{"compound": "monoclinic TlMnNbTe3", "space_group": "No. 11", "method": "r²SCAN+rVV10", "volume [Å³ per atom]": 28.1}
{"compound": "cubic Sr4P2Te", "space_group": "No. 227", "method": "r²SCAN+rVV10", "volume [Å³ per atom]": 39.3}
{"compound": "orthorhombic Ba3AgGa2", "space_group": "No. 65", "method": "r²SCAN", "volume [Å³ per atom]": 33.9}
{"compound": "monoclinic Ba5Si", "space_group": "No. 12", "method": "r²SCAN", "volume [Å³ per atom]": 54.9}
{"compound": "monoclinic Ca3Ag2Si4", "space_group": "No. 12", "method": "r²SCAN", "volume [Å³ per atom]": 21.9}
{"compound": "tetragonal garnet CaGeO3", "method": "r²SCAN", "volume [Å³ per atom]": 12.1, "experiment": "CaGeO3 (Pnma): volume = 10.32 Å³/atom (diffraction)"}
{"compound": "orthorhombic SrAuIn2", "space_group": "No. 63", "method": "r²SCAN", "volume [Å³ per atom]": 25.5}
{"compound": "monoclinic Cs2RaNb2O7", "space_group": "No. 12", "method": "r²SCAN", "volume [Å³ per atom]": 17.0}
{"compound": "tetragonal BaCuZnGe2", "space_group": "No. 119", "method": "r²SCAN", "volume [Å³ per atom]": 20.7}
{"compound": "monoclinic Sr3BrCl5", "space_group": "No. 12", "method": "r²SCAN+rVV10", "volume [Å³ per atom]": 33.7}
{"compound": "tetragonal Ru2Zn2Ge", "space_group": "No. 127", "method": "r²SCAN", "volume [Å³ per atom]": 15.0}
{"compound": "triclinic Ba2B10O17", "space_group": "No. 2", "method": "r²SCAN", "volume [Å³ per atom]": 10.8, "experiment": "volume = 10.64 Å³/atom (296 K, diffraction)"}